[r²SCAN] tetragonal PaNdO4 (P4/mmm): modulus of rigidity (G) = 78 GPa, elastic modulus = 208 GPa
[r²SCAN] tetragonal V2Mn2CaNa2SiO12 (I41/acd): modulus of rigidity (G) = 61 GPa, elastic modulus = 155 GPa
[r²SCAN] tetragonal Pd2Hf3Te (I4/mmm): modulus of rigidity (G) = 17 GPa, elastic modulus = 42 GPa
[r²SCAN] Ca3Zn4Ga7 (Immm): modulus of rigidity (G) = 41 GPa, elastic modulus = 102 GPa
[r2SCAN+rVV10] PrCuS2 (P21/c): modulus of rigidity (G) = 43 GPa, elastic modulus = 109 GPa
[r²SCAN] cubic PtBaSb (P213): modulus of rigidity (G) = 16 GPa, elastic modulus = 45 GPa
[r²SCAN] orthorhombic TaHfN3 (Pnma): modulus of rigidity (G) = 155 GPa, elastic modulus = 395 GPa
[r²SCAN] trigonal Ti3Mg2N2 (P-3m1): modulus of rigidity (G) = 72 GPa, elastic modulus = 177 GPa
[r²SCAN] hexagonal Ru5Si (P-62m): modulus of rigidity (G) = 102 GPa, elastic modulus = 276 GPa
[r²SCAN] orthorhombic Au2AgZr6 (Fmmm): modulus of rigidity (G) = 45 GPa, elastic modulus = 121 GPa
[r2SCAN+U] tetragonal HfNiLi2O4 (P4122): modulus of rigidity (G) = 80 GPa, elastic modulus = 198 GPa
[r2SCAN+U+rVV10] orthorhombic Cu(NO3)2 (copper(II) nitrate) (Pmc21): modulus of rigidity (G) = 8 GPa, elastic modulus = 22 GPa
[r2SCAN+rVV10] cubic Mg27Te17Se6S4 (F-43m): modulus of rigidity (G) = 15 GPa, elastic modulus = 39 GPa
[r²SCAN] orthorhombic Ca2PN3 (Cmce): modulus of rigidity (G) = 77 GPa, elastic modulus = 192 GPa
[r2SCAN+rVV10] tetragonal Sn2Zn7Na2As8 (P42/nmc): modulus of rigidity (G) = 32 GPa, elastic modulus = 80 GPa
[r2SCAN+rVV10] tetragonal ZrTmLiSe4 (P4122): modulus of rigidity (G) = 20 GPa, elastic modulus = 54 GPa
[r²SCAN] cubic Al2Mn3B (P4132): modulus of rigidity (G) = 87 GPa, elastic modulus = 195 GPa
[r2SCAN+rVV10] trigonal Pt3MnSe7 (P-3): modulus of rigidity (G) = 29 GPa, elastic modulus = 73 GPa
[r2SCAN+rVV10] orthorhombic NiCrO4 (nickel chromate) (Cmcm): modulus of rigidity (G) = 59 GPa, elastic modulus = 145 GPa
[r²SCAN] monoclinic Nb2Hf3Sb3 (C2/m): modulus of rigidity (G) = 60 GPa, elastic modulus = 157 GPa
[r2SCAN+rVV10] monoclinic BeCs2I4 (P21/m): modulus of rigidity (G) = 5 GPa, elastic modulus = 14 GPa
[r²SCAN] orthorhombic Mg2Si (magnesium silicide) (Pnma): modulus of rigidity (G) = 32 GPa, elastic modulus = 81 GPa [experiment: Mg2Si (Fm-3m): shear modulus 47.6 GPa (single crystal, isotropic average of measured single-crystal elastic constants); Mg2Si (antifluorite, Fm-3m): Young's modulus 120 GPa]
[r²SCAN] hexagonal Mg4Ba2Ge3 (P-62m): modulus of rigidity (G) = 31 GPa, elastic modulus = 76 GPa
[r2SCAN+rVV10] tetragonal IrLa5As4 (I4/m): modulus of rigidity (G) = 43 GPa, elastic modulus = 108 GPa